DFT results

| formula | space group | system | observed | functional | remark | atomic volume [A^3/atom] |
|---|---|---|---|---|---|---|
| TaPdTe4 | Cm | -0.5% biaxial strain in the (100) plane | - | rev-vdW-DF2 | - | 26 |
| In2Al2PAs3 | Cmm2 | +3% biaxial strain in the (001) plane | - | DFT (r2SCAN) | - | 25 |
| MoW₆Al | #123 | - | - | EAM (force field) | - | 16 |
| Gd₃AlO | #115 | - | - | hybrid DFT (HSE06) | - | 22 |
| MoZn | #139 | under biaxial strain of +1% in the (100) plane | - | r2SCAN+rVV10 | - | 15 |
| Ni₃Fe₃Cu₂ | #65 | - | - | DFT (r2SCAN) | - | 11 |
| 18R-SnSe₂ | - | - | SnSe2 (P-3m1): volume 25.73 Å³/atom (diffraction) | BEEF-vdW | - | 30 |
| Mn₂FePtNi₈ | #8 | under biaxial strain of -1.6% in the (100) plane | - | PET-OMat-S (machine-learned potential) | - | 11 |
| Ga3Sb2 | R-3m | - | - | DFT (PBEsol) | - | 22 |
| BaGa₂B₂O₇ | #63 | - | volume 12.36 Å³/atom (diffraction) | DFT (r2SCAN) | - | 12 |
| IrCu₁₅ | #187 | - | - | SevenNet-0 (machine-learned potential) | - | 12 |
| GaSb | #225 | - | - | DFT (r2SCAN) | - | 24 |
| Cs₂HfBr₅I | #107 | under biaxial strain of +2% in the (110) plane | - | MACE-MPA-0+D3(BJ) (machine-learned potential) | - | 38 |
| SrAg4Zn | P-6m2 | - | - | hybrid DFT (HSE06) | - | 22 |
| H₂V₂O₅ | #12 | under biaxial strain of +2.4% in the (001) plane | - | DFT (PBEsol) | - | 9 |
| Hf₂Ir₃Ni₃ | #47 | under biaxial strain of +0.75% in the (010) plane | - | MACE-MPA-0 (machine-learned potential) | - | 15 |
| Na₃VTe₄ | #215 | - | - | hybrid DFT (HSE06) | - | 54 |
| Mn2CoGa3 | P4/mmm | - | - | DFT (PBEsol) | - | 12 |
| Pb₃Si₁₃ | #160 | uniaxial strain ε = +1.5% along [0001] | - | DFT (r2SCAN) | - | 23 |
| Fe2Ni9As | P4/mmm | - | - | DFT (r2SCAN) | - | 11 |
| Cu₂HfTe₃ | #11 | - | Cu2HfTe3 (C2/m): volume 24.42 Å³/atom (diffraction) | r2SCAN+D3(BJ) | - | 25 |
| Ti4CN3 | Cmmm | -1.6% uniaxial strain along [010] | - | PET-OMAD-S (machine-learned potential) | - | 9 |
| Sr4MgZnSb4 | Cm | +0.75% biaxial strain in the (001) plane | - | DFT (PBEsol) | - | 32 |
| C₈H₇SbTe₂ | #4 | under biaxial strain of -1.5% in the (001) plane | - | rVV10 | - | 14 |
| In₂Si₇ | #162 | - | - | DFT (PBEsol) | - | 17 |
| AlFe₂Si | #225 | - | - | DFT (PBEsol) | - | 11 |
| Ti₂Ir₃Ni₂Al₃ | #99 | - | - | DFT (PBEsol) | - | 13 |
| C12H4I4O2S4 | P-1 | at 3 GPa | C12H4I4O2S4 (P-1) at ambient pressure: volume 17.76 Å³/atom (300 K, diffraction) | rVV10 | - | 15 |
| B19 TiPt | #51 | uniaxial strain ε = +4.5% along [010] | unstrained TiPt (Pm-3m): volume 16.26 Å³/atom (diffraction) | MEAM (force field) | - | 16 |
| BaZnGa₂ | #63 | - | - | PET-OMAD-S (machine-learned potential) | - | 23 |
| Sc₂TiAs₃ | #139 | - | - | SCAN+rVV10 | - | 19 |
| VAg₆In | #123 | - | - | r2SCAN+rVV10 | not the ground state | 17 |